- rock-salt tantalum monocarbide in Fm-3m, No. 225: DFT (LDA) volume per atom 10.8 Å³ per atom; vs measured: volume = 11.04 Å³/atom (diffraction)
- TaVMoC2 in R3m, No. 160: DFT (PBE) volume per atom 11.6 Å³ per atom
- GeBiSbS4 in I-4m2: MACE-MPA-0 (machine-learned potential) volume per atom 24.1 Å³ per atom
- ZrH4 in C2/c: rev-vdW-DF2 volume per atom 97.0 Å³ per atom
- ordered Ge0.125Si0.875 in Cm, No. 8, P = 1 GPa: GFN1-xTB (tight binding) volume per atom 22.0 Å³ per atom
- MgZn2S2Se in P3m1, No. 156, P = 2 GPa: DFT (PBE) volume per atom 21.6 Å³ per atom
- Sr2ZrNbO6 in P4/mmm, No. 123, P = 3 GPa: SevenNet-l3i5 (machine-learned potential) volume per atom 14.0 Å³ per atom
- TiNbSi4 in Amm2, No. 38: DFT (PBEsol) volume per atom 14.3 Å³ per atom
- TaW5Mo2 in Pm, No. 6: DFT (PBEsol) volume per atom 15.8 Å³ per atom
- Heusler TiNi2Ga: vdW-DF-C09 volume per atom 12.4 Å³ per atom; vs measured: volume = 12.71 Å³/atom (diffraction)
- ordered Zn0.5Cd0.5Ge0.5Si0.5O3 in R3, No. 146, under uniaxial strain of +2% in the [0001] direction: PET-OMat-S (machine-learned potential) volume per atom 10.9 Å³ per atom
- ordered GeSe0.5Te0.5 in P4/mmm, No. 123, P = 1.5 GPa: DFT (PBEsol) volume per atom 23.0 Å³ per atom
- Fe2Ni2O in Cmmm, No. 65: DFT (PBEsol) volume per atom 10.6 Å³ per atom
- Hg2Zn5S6Te in R3m, No. 160, -1% biaxial strain parallel to (0001): SevenNet-l3i5 (machine-learned potential) volume per atom 23.1 Å³ per atom
- ordered Sn0.125Si0.875 in Cm, No. 8: GFN1-xTB (tight binding) volume per atom 23.0 Å³ per atom
- ScBiAl2O6 in I-42m, No. 121, P = 5 GPa: CHGNet 0.3.0 (machine-learned potential) volume per atom 10.0 Å³ per atom
- rock-salt PbSe in Fm-3m, +0.5% biaxial strain in the (111) plane: LAK volume per atom 31.8 Å³ per atom; vs measured: unstrained PbSe (Fm-3m): volume = 28.71 Å³/atom (diffraction)
- NbZr3O8 in Pmmm: DFT (PBEsol) volume per atom 10.6 Å³ per atom
- monoclinic HfO2 in P21/c, at 5 GPa: PET-MAD-S 1.6 (machine-learned potential) volume per atom 11.3 Å³ per atom; vs measured: HfO2 (P21/c) at ambient pressure: volume = 11.53 Å³/atom (diffraction)
- FeSi-type ruthenium monosilicide in P213, No. 198: DFT (PBE) volume per atom 13.3 Å³ per atom
- B1 hafnium mononitride, -3% biaxial strain parallel to (001): DFT (LDA) volume per atom 10.6 Å³ per atom; vs measured: unstrained HfN (Fm-3m): volume = 11.53 Å³/atom (diffraction)
- LiYNCl in R3m, No. 160: PBE+D3(BJ) volume per atom 15.9 Å³ per atom
- MgO in P42/mnm, -2% uniaxial strain along [001]: DFT (PBE) volume per atom 12.7 Å³ per atom; vs measured: unstrained MgO (Fm-3m): volume = 9.35 Å³/atom (300 K, diffraction)
- ordered Ba0.5Ca0.5Si2 in P2/m, No. 10: PET-OMAD-S (machine-learned potential) volume per atom 22.8 Å³ per atom